Calculated properties

Compound  Space group  System  Method  Remark  Result  experiment
Cu3Au-type Pt3Sn  -  under 7.5 GPa  DFT-r2SCAN  -  mean atomic volume 15.9 Å³/atom  Pt3Sn (Pm-3m) at ambient pressure: volume = 16.00 Å³/atom (diffraction)
Ru-Rh-Ti compound RuRhTi2  P4/mmm, No. 123  -  PET-OMat-S (machine-learned potential)  -  Hill shear modulus 62.26 GPa; VRH-averaged elastic modulus E 168.4 GPa; C11 277.5 GPa; C12 142.9 GPa; C13 158.3 GPa; C33 241.4 GPa  -
chalcopyrite ZnSiAs2  -  using the ZnGeAs2 cell parameters  DFT-PBEsol  -  conduction-band effective mass 0.05 m_0  -
Cd1 Pb1 Si1 Te4  R3m, No. 160  -  SevenNet-l3i5 (machine-learned potential)  -  E_form -0.11 eV per atom  -
RbSrI3  Pnma  -  B3LYP  -  calculated direct band gap 5.056 eV  -
NaRbNbSe2 (sodium rubidium niobium selenide)  P3m1, No. 156  -  PET-OMat-S (machine-learned potential)  -  B_0 22 GPa  -
WTi3O8 (tungsten titanium oxide)  C222, No. 21  under biaxial strain of -3% in the (010) plane  SevenNet-l3i5 (machine-learned potential)  -  total energy per atom referenced to zero strain 14.79 meV atom⁻¹; mean in-plane normal stress in the tension-positive convention -6.184 GPa  -
ordered Sn0.5Si0.5O2  Cmmm, No. 65  under biaxial strain of +0.5% in the (010) plane  DFT-PBEsol  -  direction-averaged hole mass m_h (harmonic mean) 1.340 m_0  -
ordered In0.5Ga0.5P0.5As0.5  P1, No. 1  P1 site ordering, fraction of unlike pairs = 58%  DFT-PBE  -  ρ 4.825 g/cm3; mean distance to the closest neighbouring atom 2.466 Å; unit cell dimension a 7.146 Å; unit cell dimension b 7.162 Å; lattice constant c 8.280 Å  -
EuCdSTe  R3m  -  DFT-PBE  doubtful  N(E) within ~0.2 eV of E_F 0.357 states/eV per atom; spin polarisation of the electronic states near the Fermi level 78.39 %  -
ScBa2TaO6 (scandium barium tantalum oxide)  Pmm2, No. 25  -  DFT-PBE  -  mean atomic volume 14.4 Å³/atom  -
In2GaAs3 (indium gallium arsenide)  I-4m2, No. 119  under biaxial strain of +3% in the (001) plane  DFT-PBE  -  total energy per atom referenced to zero strain 11.06 meV atom⁻¹; mean in-plane normal stress in the tension-positive convention 2.099 GPa  -
Ru-Rh-Co-Al compound RuRhCo2Al4  Pmm2, No. 25  +1.5% uniaxial deformation along [001], cell otherwise fixed  WC  -  calculated bandgap energy 0.00 eV  -
ordered Ge0.5Si0.5O2  F-43m, No. 216  -  PBE+U  -  mean atomic volume 19.2 Å³/atom  -
SrSnO3 (strontium tin oxide)  Cmcm, No. 63  -  DFT-r2SCAN  -  E_form -2.42 eV per atom  -
Sm2CoO4 (samarium cobalt oxide)  Cmce, No. 64  -  PBE+U  -  E_form -3.04 eV per atom  -
CrN (chromium nitride)  P-6m2, No. 187  -  DFT-PBEsol  -  mean atomic volume 7.8 Å³/atom  CrN (Fm-3m): volume = 8.92 Å³/atom (diffraction)
tetragonal AgInS2  -  -  MACE-MPA-0+D3(BJ) (machine-learned potential)  without LO-TO splitting  maximum zone-center phonon frequency (no LO-TO splitting) 312 1/cm  -
wurtzite CdTe  P63mc, No. 186  -  DFT-PBEsol  -  B_0 41 GPa  CdTe (phase not stated): bulk modulus = 42.4 GPa (298 K, adiabatic, from measured elastic constants)
ScLuO3  R-3c  -  DFT-PBE  -  mean atomic volume 13.4 Å³/atom  -
ZnSnO3  R32  -  B3LYP  -  calculated bandgap energy 3.24 eV  ZnSnO3 (R-3): band gap = 3.7 eV (powder, optical absorption)
ordered Pb2ZnSe0.5Te2.5  Pm, No. 6  -  GLLB-SC  doubtful  direction-averaged hole mass m_h (harmonic mean) 0.576 m_0  -
AlF3  Pm-3m  -  DFT-r2SCAN  -  unit cell dimension a 3.592 Å; ρ 3.008 g/cm3; mean distance to the closest neighbouring atom 1.796 Å; minimum first-shell coordination distance d_min of F 1.796 Å; maximum first-shell F–neighbour separation r_max 1.796 Å  AlF3 (R-3c): density = 3.07 g/cm³ (288 to 298 K)
KLaTi2O6 (potassium lanthanum titanium oxide)  P4/mmm, No. 123  +2% biaxial strain in (001), no Poisson relaxation  DFT (LDA)  -  total energy per atom referenced to zero strain 12.89 meV atom⁻¹; mean in-plane normal stress in the tension-positive convention 9.007 GPa  -
Ba2RuNbO6  Fm-3m  -  SCAN  -  N(E) within ~0.2 eV of E_F 0.323 states/eV per atom; spin polarisation of the electronic states near the Fermi level -99.85 %; largest local spin magnetic moment μ_spin 0.779 Bohr magnetons  -
hexagonal close-packed Mg  -  -  DFT-r2SCAN  without LO-TO splitting  maximum zone-center phonon frequency (no LO-TO splitting) 271 1/cm  highest zone-centre phonon = 7.23 THz, or 241 cm⁻¹ (hcp, 290 K, Γ3+ mode, from force-constant fit to measured phonon data)
CdZn3O4  P3m1  -  DFT-PBE  -  unit cell dimension a 3.350 Å; lattice constant c 11.03 Å; ρ 5.770 g/cm3; mean distance to the closest neighbouring atom 2.015 Å  -
ZrScInC (zirconium scandium indium carbide)  P-6m2, No. 187  -  PET-OMat-S (machine-learned potential)  -  minimum optical phonon frequency ω_min at the Γ point (imaginary modes negative) 51.49 1/cm  -
Zn2BiBr (zinc bismuth bromide)  P3m1, No. 156  -  DFT (LDA)  without LO-TO splitting  maximum zone-center phonon frequency (no LO-TO splitting) 202 1/cm  -
Ru-Ir-Co compound Ru3Ir2Co  C2/m, No. 12  under biaxial strain of +1% in the (100) plane  DFT (LDA)  -  magnetization M 0.00 μB per atom  -
VOBr  -  sheet, +1% uniaxial strain along a shortest lattice vector  DFT-PBEsol  -  electron work function 4.94 eV  -
O4 Si1 Zr1  Pmc21, No. 26  -  DFT-PBEsol  -  mean atomic volume 15.0 Å³/atom  O4 Si1 Zr1 (I41/amd): volume = 10.90 Å³/atom (diffraction)